Calculated properties

When As2O3 (P21/c) is measured, the formation enthalpy is -1.357 eV/atom (298.15 K, critical compilation of thermochemical measurements). With HSE06 hybrid DFT, we obtain for claudetite I (As2O3) a ΔH_f of -1.20 eV atom⁻¹.
Calculations on shandite Co3Sn2S2 with PBE+D3 yield a ΔH_f of -0.43 eV atom⁻¹.